| compound | space group | case | method | remark | result | measured |
|---|---|---|---|---|---|---|
| zinc selenite | Pnma | Ca_Zn center, 1-in-8 replacement | HSE06 | - | theoretical largest gap near E_F 5.112 eV; theoretical occupied-unoccupied gap 5.112 eV | - |
| M-type GdTaO4 | C2/c | F substituting for O (4-fold site), 1 in 16 | HISS | - | theoretical largest gap near E_F 4.479 eV; theoretical occupied-unoccupied gap 1.862 eV; net spin magnetic moment per cell 27 μ_B; maximum atom-resolved spin moment 6.941 μ_B | - |
| Cd1 Cu2 S1 Se3 Si1 | Cm | Cl_S center, 1-in-4 replacement | HSE06 | - | theoretical largest gap near E_F 1.467 eV; theoretical occupied-unoccupied gap 0.000 eV | - |
| AuBiOSe | P21 | - | HSE06 | - | theoretical largest gap near E_F 1.550 eV; theoretical occupied-unoccupied gap 1.550 eV | - |
| rubidium hydrosulfide | Cmcm | - | r2SCAN | - | theoretical largest gap near E_F 3.602 eV; theoretical occupied-unoccupied gap 3.602 eV | - |
| Ge8SSe3Te4 | Pm | neutral Te vacancy (site 1 of 4), 32-atom cell | HSE06 | - | theoretical largest gap near E_F 0.670 eV; theoretical occupied-unoccupied gap 0.670 eV | - |
| m-lanthanum niobate | - | P_O center (site 2 of 2), 1-in-16 replacement | BEEF-vdW | - | theoretical largest gap near E_F 0.833 eV; theoretical occupied-unoccupied gap 0.593 eV | undoped LaNbO4 (monoclinic fergusonite, C2/c): band gap 4.35 eV (powder, UV-vis diffuse reflectance) |
| InGa4Al3N8 (indium gallium aluminum nitride) | Pm | - | HSE06 | - | theoretical largest gap near E_F 3.200 eV; theoretical occupied-unoccupied gap 3.200 eV | - |
| MgZn2O3 (magnesium zinc oxide) | Amm2 | Mn_Zn center (site 3 of 4), 1-in-8 replacement | HSE06 | doubtful | theoretical largest gap near E_F 1.552 eV | MgZn2O3 (alloy, P63mc): band gap 3.99 eV (film, optical transmission) |
| stibnite Sb2S3 | Pnma | Mo substituting for Sb (5-fold site), 1 in 16 | HSE06 | - | theoretical largest gap near E_F 1.275 eV; theoretical occupied-unoccupied gap 1.275 eV; net spin magnetic moment per cell 3 μ_B; maximum atom-resolved spin moment 2.391 μ_B | undoped Sb2S3 (orthorhombic stibnite, Pnma): band gap 1.7 eV (single crystal, optical absorption) |
| Sc2ZnVO6 (scandium zinc vanadium oxide) | P1 | - | GW (G₀W₀@r2SCAN) | doubtful | theoretical largest gap near E_F 2.211 eV | - |
| RbCuC2 (rubidium copper carbide) | P4_2/mmc | Rb_i^0 center, simulation box of 32 atoms | HSE06 | - | theoretical largest gap near E_F 3.005 eV; theoretical occupied-unoccupied gap 0.000 eV | - |
| MgCd3Hg2S6 | Cm | - | r2SCAN | - | theoretical largest gap near E_F 1.058 eV; theoretical occupied-unoccupied gap 1.058 eV | - |
| chalcopyrite InGaSb2 | - | Al_In center, 1-in-8 replacement | HSE06 | - | theoretical largest gap near E_F 0.584 eV; theoretical occupied-unoccupied gap 0.584 eV | undoped Ga0.5In0.5Sb (alloy, F-43m): band gap 0.43 eV |
| tungsten trioxide | P-42_1m | Bi_W center, doped with 12.5% bismuth | PBEsol | - | theoretical largest gap near E_F 1.329 eV; theoretical occupied-unoccupied gap 0.000 eV | undoped WO3 (phase not stated): band gap 2.7 eV (indirect, approximate) |
| Ag2ZnSiO4 | Pc | Mg substituting for Si, 1 in 4 | AK13 | - | theoretical largest gap near E_F 1.768 eV; theoretical occupied-unoccupied gap 0.000 eV | - |